Formula & Space group & Case & Theory & Remark & Work function [eV] & experiment \\
\hline
indium (In) & Im-3m, cubic & (111) surface, 8.6 Å slab & DFT-PBEsol & - & 3.95 & In (I4/mmm): work function 4.12 eV \\
TiHfN & Cmmm, orthorhombic & (100) surface, 3.5 Å slab & DFT-PBEsol & - & 3.84 & - \\
Bi2Sb2S3Te3 & - & Pb incorporated on the Sb sublattice (Pb_{Sb}) (6-fold site) in a sheet, substituted fraction x = 1/4 & HSE03 & doubtful & 6.17 & - \\
δ-tungsten mononitride & - & (11-20) surface, 10.0 Å slab & DFT (LDA) & - & 4.76 & WN (phase not stated): work function 5 eV \\
indium bismuthide (InBi) & F-43m, cubic & (110) surface, 14.5 Å slab & RPBE & - & 4.02 & - \\
WNb & P2_1/m, monoclinic & (001) surface, 10.6 Å slab & DFT-PBE & - & 3.67 & - \\
CrMoCN & P-6m2 & (11-20) surface, 5.5 Å film & DFT-r2SCAN & doubtful & 4.16 & - \\
Ta3Ge2Si4 & C2 & (001) surface, 13.3 Å film & DFT-PBE & - & 4.30 & - \\
FeS & - & Au substituting for Fe in a sheet, 5.56% Au & DFT (LDA) & - & 4.96 & - \\
Fe2CoNi & Cmcm & (001) surface, 6.1 Å film & DFT-r2SCAN & - & 4.84 & - \\
niobium diarsenide (NbAs2) & C2/m, monoclinic & (100) surface, 4.1 Å slab & DFT (LDA) & - & 5.28 & - \\
CuZn & R-3m & (11-20) surface, 6.6 Å film & PBE+D3 & - & 4.23 & - \\
graphite (C) & P63/mmc & sheet, 1 layer & PW91 & doubtful & 4.28 & C (graphene, P63/mmc): work function 4.39 eV (monolayer, threshold X-PEEM) \\
AlNi2Y2 & Immm, orthorhombic & (100) surface, 4.1 Å slab & DFT-PBEsol & - & 3.45 & - \\
Zr2HfN3 & Immm, orthorhombic & (001) surface, 9.6 Å slab & vdW-DF-cx & - & 2.28 & - \\
GeBiSbTe4 & - & Si incorporated on the Sb sublattice (Si_{Sb}) in a sheet, substituted fraction x = 1/4 & DFT-PBE & doubtful & 4.97 & - \\